Calculated properties

| crystal | symmetry | expt. | theory | result |
|---|---|---|---|---|
| GdFe3(BO3)4 | R32, No. 155 | a = 9.52, c = 7.544 Å (297 K, diffraction) | r2SCAN0 | lattice constant a 9.517 Å; lattice constant c 7.553 Å |
| rock-salt LaSb | - | a = 6.47 Å (rock-salt) | PBE+D3 | lattice constant a 6.466 Å |
| AuCl3 | P2_1/c, No. 14 | a = 6.57, b = 11.04, c = 6.44 Å (X-ray cell quoted from Acta Cryst. 11, on the paper's own axes) | r2SCAN+D3 | lattice constant a 6.493 Å; lattice constant b 10.987 Å; lattice constant c 6.370 Å; cell angle β 112.90 degrees |
| LiClO4 | Pnma | a = 8.657, b = 6.913, c = 4.832 Å (diffraction, on the paper's own axes) | PBE | lattice constant a 8.771 Å; lattice constant b 7.053 Å; lattice constant c 4.960 Å |
| BaFe2Se3 | Pnma, No. 62 | a = 12, b = 5.471, c = 9.216 Å (300 K, diffraction, on the paper's own axes) | vdW-DF2 | lattice constant a 12.540 Å; lattice constant b 5.508 Å; lattice constant c 9.629 Å |
| Ba4Ga4SnSe12 | P-421c | a = 13.607, c = 6.51 Å (tetragonal) | rVV10 | lattice constant a 13.878 Å; lattice constant c 6.547 Å |
| BiMnO3 | C2/c | a = 9.552, b = 5.627, c = 9.878 Å (single crystal, 300 K, single-crystal X-ray diffraction, on the paper's own axes) | r2SCAN+U | lattice constant a 9.582 Å; lattice constant b 5.634 Å; lattice constant c 9.891 Å; cell angle β 110.74 degrees |
| CdMoTeO6 | P-42_1m, No. 113 | a = 5.284 Å (tetragonal) | HSE06 | lattice constant a 5.272 Å; lattice constant c 9.353 Å |
| NbS2Cl2 | C2/m, No. 12 | a = 6.278, b = 11.091, c = 6.693 Å (crystal structure determination, on the paper's own axes) | r2SCAN | lattice constant a 6.315 Å; lattice constant c 6.995 Å; cell angle β 110.68 degrees |
| anglesite (PbSO4) | - | a = 8.48 Å (synchrotron powder XRD, on the paper's own axes) | r2SCAN | lattice constant a 8.454 Å; lattice constant b 5.413 Å; lattice constant c 6.979 Å |
| NdB4 | P4/mbm, No. 127 | a = 7.22, c = 4.102 Å | rVV10 | lattice constant a 7.255 Å; lattice constant c 4.138 Å |
| PbBiO2Cl | Cmcm | a = 5.627, b = 12.425, c = 5.575 Å (diffraction, on the paper's own axes) | PBE | lattice constant a 5.718 Å; lattice constant b 12.726 Å; lattice constant c 5.658 Å |
| RbTiO(PO4) | Pna21 | a = 12.995, b = 6.518, c = 10.582 Å (diffraction, on the paper's own axes) | r2SCAN | lattice constant a 12.981 Å; lattice constant b 6.525 Å; lattice constant c 10.551 Å |
| wurtzite BeO | P6_3mc, No. 186 | a = 2.695, c = 4.39 Å (wurtzite) | optB86b-vdW | lattice constant a 2.705 Å; lattice constant c 4.394 Å |
| AlB2-type ZrB2 | P6/mmm, No. 191 | a = 3.17 Å (AlB2 type) | LDA | lattice constant a 3.133 Å; lattice constant c 3.488 Å |
| NaBO2 | R-3c, No. 167 | a = 11.925, c = 6.439 Å (X-ray diffraction) | optB86b-vdW | lattice constant a 11.942 Å; lattice constant c 6.334 Å |
| chalcopyrite AgInSe2 | I-42d, No. 122 | a = 6.102, c = 11.69 Å (chalcopyrite, 298 K) | vdW-DF3-opt2 | lattice constant a 6.142 Å; lattice constant c 11.914 Å |
| kosmochlor (NaCrSi2O6) | - | a = 9.567, b = 8.695, c = 5.263 Å (10 K, neutron powder diffraction, on the paper's own axes) | r2SCAN+D4 | lattice constant a 9.558 Å; lattice constant b 8.682 Å; lattice constant c 5.263 Å; cell angle β 107.61 degrees |
| KSb | P21/c | a = 7.156, b = 6.917, c = 13.355 Å (diffraction, on the paper's own axes) | r2SCAN+rVV10 | lattice constant a 7.149 Å; lattice constant b 6.932 Å; lattice constant c 13.352 Å; cell angle β 115.02 degrees |
| Li2In2GeS6 | Cc, No. 9 | a = 12.165, b = 7.084, c = 12.131 Å (single crystal, 296 K, single-crystal diffraction, on the paper's own axes) | vdW-DF2 | lattice constant a 12.643 Å; lattice constant b 7.280 Å; lattice constant c 12.619 Å; cell angle β 110.40 degrees |
| Cs2AgF4 | Cmce, No. 64 | - | r2SCAN+rVV10 | lattice constant a 14.220 Å; lattice constant b 6.371 Å; lattice constant c 6.370 Å |
| SnGeS3 | P2_1/c, No. 14 | b = 10.22, c = 6.873 Å (on the paper's own axes) | r2SCAN | lattice constant a 7.536 Å; lattice constant b 10.723 Å; lattice constant c 6.853 Å; cell angle β 105.94 degrees |
| inverse Heusler Fe2CoGa | - | - | r2SCAN | lattice constant a 5.728 Å |
| full-Heusler LiPd2Ge | - | a = 6.01 Å (Heusler (L2_1A type), X-ray diffraction) | revPBE+D3 | lattice constant a 5.935 Å |